BaYb2CuO5 (space group Pnma)
functional: PBEsol
isotropic shear modulus: 64.1 GPa
isotropic Young's modulus: 164 GPa
isotropic Poisson's ratio: 0.280
elastic constant C11: 224 GPa
elastic constant C12: 79.6 GPa
elastic constant C13: 84.9 GPa

In4Se3 (space group Pnnm, No. 58)
functional: AM05
volume: 27.5 Å³/atom

Nb (space group Im-3m)
functional: r2SCAN+D4
isotropic shear modulus: 24.5 GPa
isotropic Young's modulus: 70.2 GPa
isotropic Poisson's ratio: 0.434
elastic constant C11: 256 GPa
elastic constant C12: 139 GPa
elastic constant C13: 139 GPa
measured: shear modulus = 37.5 GPa (bcc, polycrystal, 298 K), Young's modulus = 103 GPa (bcc, 298 K), Poisson's ratio = 0.397 (bcc), C11 = 246.5 GPa (bcc), C12 = 134 GPa

titanite-type CaSi2O5 (space group C2/c)
functional: PBE
bulk modulus: 161 GPa
measured: bulk modulus = 178.2 GPa (titanite A2/a, isothermal, A2/a phase stable above about 0.2 GPa, K' fixed at 4, high-pressure X-ray diffraction)

InBa2SbSe5 (space group Cmc2_1, No. 36)
functional: r2SCAN+D3
formation energy: -1.41 eV/atom

ScNdO3 (space group Pnma, No. 62)
functional: r2SCAN+D3
volume: 12.9 Å³/atom
measured: volume = 12.91 Å³/atom (diffraction)

NiLa (space group Cmcm, No. 63)
functional: revPBE+D3
volume: 21.5 Å³/atom

rock-salt CeN
functional: PBEsol
formation energy: -1.55 eV/atom
measured: formation enthalpy = -326.4 kJ/mol (298 K)